crystal  symmetry  system  method  remark  theoretical band gap E_g [eV]  experiment
ordered In1.5Ga0.5O3  R3, No. 146  +2.4% strain along [0001], no Poisson relaxation  HSE06@PBE  -  2.49  -
CrO6W  P4/mmm, No. 123  pressurized to 3 GPa  r²SCAN  doubtful  0.00  -
CdSnO3  R32  -3% biaxial strain in the (0001) plane  HSE  -  2.16  unstrained CdSnO3 (Pnma): optical gap 3.0 eV (at an unstated temperature)
Sn2S3Se  P-3m1  on the lattice of Mo2S3Se  optB86b-vdW  -  0.00  -
Ge2SbScTe5  P3m1, No. 156  uniaxial [1-100] strain of +1%  r2SCAN0  -  1.19  -
ordered Ge0.5Si0.5O2  P2_1, No. 4  -  HSE06@PBE  -  6.26  -
OPb6S5  C2/m, No. 12  -  r²SCAN  -  0.61  -
GeO8TiZr2  Cm, No. 8  -  PBE0  -  5.49  -
ReSb4  P-1, No. 2  -1% isotropic strain within the (100) plane  GGA-PBE  -  0.00  -
ordered LiTa0.5Nb0.5O3  R3, No. 146  -2% isotropic strain within the (0001) plane  HSE06@PBE  -  5.49  -
Hf2NbO8Zr  Pmm2, No. 25  -2.4% isotropic strain within the (010) plane  GGA-PBE  -  0.00  -
MoSe4Ti  P-6m2, No. 187  +1.5% strain along [0001], no Poisson relaxation  optB86b-vdW  -  0.00  -
ScAl3N4  P-43m  on the lattice of GaAl3N4  HSE  -  4.56  -
Ga6Se7  P2_1/m, No. 11  under biaxial strain of +1.5% in the (001) plane, other dimensions fixed  GGA-PBEsol  -  0.00  -
ordered Sc0.5In0.375Ga0.125N  Pm, No. 6  -  DFT-LDA  -  0.94  -
AlGa2N3  Cm, No. 8  +3% strain along [100], no Poisson relaxation  HSE06@PBE  -  3.53  AlGa2N3 (alloy, P63mc): band gap 4.09 eV (film, photoluminescence peak)